Crystal & Space group & Case & Method & Remark & Result & measured \\
\hline
Na4HgP2 & R-3m & - & DFT-PBEsol & - & calculated minimum direct band gap 1.069 eV & - \\
Ta4CoW5 & P4/mmm & - & r2SCAN+rVV10 & - & mean atomic volume 16.1 Å³/atom & - \\
HfTi4C5 & No. 166 & - & DFT-r2SCAN & - & calculated energy gap 0.00 eV & - \\
Ni2Ag6In & No. 71 & - & DFT-PBEsol & without LO-TO splitting & maximum zone-center phonon frequency (no LO-TO splitting) 186 cm^-1 & - \\
LuSbO4 & I41/amd & on the lattice of LuVO4 & DFT-r2SCAN & - & shear modulus (VRH average) 49.73 GPa; Young's modulus (Voigt–Reuss–Hill average) 138.9 GPa; elastic constant C11 352.4 GPa; elastic constant C12 106.7 GPa; elastic constant C13 171.0 GPa; elastic constant C33 454.4 GPa & - \\
SrNi2SiGe & No. 107 & - & DFT-HSE06 & - & mean atomic volume 17.4 Å³/atom & - \\
Mg6MnAs2 & No. 189 & P-62m site ordering, fraction of unlike pairs = 50% & DFT-HSE06 & - & electronic density of states near the Fermi level (within about 0.4 eV) 0.243 states/eV per atom; spin polarisation of the electronic states near the Fermi level -65.58 %; highest spin moment of any atom 4.242 Bohr magnetons & - \\
TaW3Se8 & No. 25 & +0.8% isotropic strain within the (010) plane & r2SCAN+D3(BJ) & - & mean atomic volume 21.1 Å³/atom & - \\
Ti5Mg3 & No. 65 & - & PET-OMAD-S (machine-learned potential) & without LO-TO splitting & maximum zone-center phonon frequency (no LO-TO splitting) 328 cm^-1 & - \\
SrCu2O2 & No. 141 & - & DFT-HSE06 & - & mean atomic volume 14.9 Å³/atom & - \\
Mn2RuAuSb2 & No. 115 & under uniaxial strain of +3% in the [110] direction, other dimensions fixed & DFT-r2SCAN & - & magnetic moment 1.31 μB per atom & - \\
VNiBi & P63/mmc & - & DFT-r2SCAN & not the ground state & electronic density of states near the Fermi level (within about 0.4 eV) 0.806 states/eV per atom; spin polarisation of the electronic states near the Fermi level 37.65 %; highest spin moment of any atom 2.697 Bohr magnetons & - \\
Sc3PtGaAl2SnGe & Ima2 & - & DFT-r2SCAN & - & heat of formation -0.85 eV/atom & - \\
MgZnO2 & No. 8 & -0.8% isotropic strain within the (001) plane & rigid-ion Morse (force field) & - & mean atomic volume 11.8 Å³/atom & - \\
Sn2SSe3 & No. 31 & - & rev-vdW-DF2 & doubtful & electron effective mass m* 0.27 m_0 & - \\
Mg4S2SeTe & No. 121 & - & DFT-r2SCAN & doubtful & hole eff. mass (directional harmonic avg.) 1.041 m_0 & - \\
rhombohedral Ba2BiTaO6 & - & - & DFT-PBEsol & - & heat of formation -2.66 eV/atom & - \\
Zr2Sn & No. 62 & - & DFT-PBEsol & - & heat of formation -0.56 eV/atom & - \\
Zn3STe2 & No. 156 & uniaxially strained by +1% along [1-100] & SevenNet-0+D3(BJ) (machine-learned potential) & - & energy relative to the unstrained structure 0.267 meV atom⁻¹; applied uniaxial stress (σ > 0 for tension) 0.338 GPa & - \\
Sc5SeS4 & Immm & -1.5% uniaxial strain along [100], other dimensions held & DFT-HSE06 & - & calculated energy gap 0.00 eV & - \\
Cs2MgBr2Cl2 & I4/mmm & - & DFT-HSE06 & - & calculated minimum direct band gap 5.549 eV; hole eff. mass (directional harmonic avg.) 1.931 m_0 & - \\
TaCoNiGa & No. 131 & - & DFT-PBEsol & - & mean atomic volume 12.8 Å³/atom & - \\
KInI3 & No. 148 & - & DFT (LDA) & - & shear modulus (VRH average) 3.91 GPa; Young's modulus (Voigt–Reuss–Hill average) 10.96 GPa; elastic constant C11 28.13 GPa; elastic constant C12 16.39 GPa; elastic constant C13 16.36 GPa & - \\
HfNb3C3Si & R3m & - & MACE-MPA-0 (machine-learned potential) & - & lowest Γ-point phonon frequency excluding acoustic modes (imaginary reported as negative) 89.67 cm^-1 & - \\
Fe4CoNi2 & No. 42 & +2% isotropic strain within the (001) plane & DFT-PBEsol & - & mean atomic volume 11.1 Å³/atom & - \\
LaAlH6 & No. 166 & - & PET-OMat-S (machine-learned potential) & - & incompressibility 68 GPa & - \\
InAlPAs & Pmm2 & +1.5% uniaxial strain along [001] & DFT-PBEsol & doubtful & ε∞ (isotropic average) 10.75; long-wavelength refractive index n∞ averaged over polarisation directions 3.278 & - \\
Fe2WCSn & No. 123 & under biaxial strain of +2% in the (001) plane, other dimensions fixed & DFT (LDA) & doubtful & E_MAE (easy axis > 0) 0.093 meV atom⁻¹; MCA energy density (+ easy axis, − easy plane) 1.180 MJ/m³ & - \\
MnGeN2 & R-3m & - & DFT-r2SCAN & not the ground state & mass per unit volume 6.028 g/cc; average nearest-neighbor distance 1.914 Å; a-axis length 2.911 Å; unit cell dimension c 17.52 Å; Ge-site bond length averaged over the 2 nearest neighbours 1.897 Å & MnGeN2 (MgGeN2 type, orthorhombic, Pna21): density 5.15 g/cm³ (hydrostatic displacement in CCl4) \\
Fe4CoSb4 & No. 87 & - & DFT-r2SCAN & - & heat of formation 0.06 eV/atom & - \\
VMnIrRh & No. 47 & - & optB88-vdW & doubtful & electronic density of states near the Fermi level (within about 0.2 eV) 0.838 states/eV per atom; avg. Fermi velocity vF 4.243 10⁵ m/s; spin polarisation of the electronic states near the Fermi level -31.51 %; highest spin moment of any atom 2.224 Bohr magnetons & - \\
U2TlSe6 & Immm & +3.6% biaxial strain in the (001) plane & DFT-r2SCAN & doubtful & mean atomic volume 28.8 Å³/atom & unstrained U2TlSe6 (Immm): volume 26.97 Å³/atom (100 K, diffraction) \\